Simulation summary

Compound & Symmetry & System & Functional & Remark & Result & measured \\
\hline
Mg2LaTaO6 & R-3 & at 2.5 GPa & DFT-HSE06 & - & calculated band gap 5.9 eV & - \\
Cd7Al3 & C2/m & - & DFT-r2SCAN & - & volume 20 Å³ per atom & - \\
open-framework Si (Si24) & Cmcm & +1.6% uniaxial strain along [001], other dimensions held & DFT-r2SCAN & - & mean electron mass 0.29 electron masses & unstrained Si (phase not stated): electron mass 0.19 m_e (lowest value of the anisotropic mass) \\
CdZn2O3 & P3m1 & +0.75% biaxial strain in the (10-10) plane & DFT-r2SCAN & - & lattice constant c 16.84 Å; density 6.045 g/cm³; mean distance to the nearest neighbour 2.016 Å; shortest distance from Cd to its first shell of neighbours 2.163 Å; longest distance from Cd to its first shell of neighbours 2.211 Å; strain normal to the (10-10) plane -0.974 % & - \\
1:2 ordered perovskite barium magnesium tantalum oxide & - & - & HISS & - & volume 14 Å³ per atom & volume 13.65 Å³/atom (diffraction) \\
LaMn2SiN & Cmcm & +1.5% uniaxial strain along [100] & DFT-PBEsol & - & net moment 0.0 μB per atom & - \\
RhCo$_{3}$Ag$_{3}$Cu & P$\bar{4}$m2, #115 & - & DFT-r2SCAN & doubtful: it relaxed to a cell whose proportions differ from the given one's by over 8% & density of states within about 0.2 eV of the Fermi level 0.663 states/eV per atom; spin polarisation near the Fermi level -58.32 %; largest spin moment on one atom 2.103 μB & - \\
La$_{2}$Pt$_{3}$ZnSn$_{4}$ & P$\bar{4}$m2, #115 & - & DFT-r2SCAN & - & volume 23 Å³ per atom & - \\
Pd$_{2}$NiSn & P4/mmm, #123 & - & DFT-HSE06 & - & energy of formation -0.5 eV per atom & - \\
pyrite platinum dinitride & - & -0.8% (001) biaxial strain & DFT-HSE06 & - & calculated smallest direct gap 2.980 eV; energy relative to the unstrained cell 3.500 meV/atom; mean in-plane stress, positive in tension -7.833 GPa & - \\
Ti$_{2}$PdNi$_{3}$Al$_{2}$ & P3m1, #156 & - & DFT-r2SCAN & - & volume 14 Å³ per atom & - \\
CsAgAu$_{2}$Se$_{2}$ & C2/m, #12 & - & MS1 & - & hole mass (harmonic mean over directions) 0.531 m_e & - \\
PdAu$_{2}$ & C2/m, #12 & uniaxial strain ε = -1.2% along [010] & DFT-PBEsol & - & volume 16 Å³ per atom & - \\
Mg$_{3}$Ni$_{2}$In$_{2}$ & R$\bar{3}$m, #166 & - & MACE-MPA-0 (machine-learned potential) & - & lowest optical phonon at the zone centre (negative if imaginary) 71.64 cm⁻¹ & - \\
Mg$_{3}$Al$_{2}$P$_{4}$ & C2/c, #15 & under an applied pressure of 1.5 GPa & mTASK & - & calculated smallest direct gap 2.889 eV & - \\
HfTaMn$_{2}$ & Cmmm, #65 & - & PET-OMat-S (machine-learned potential) & - & energy relative to the P4/mmm order 4.380 meV/atom & - \\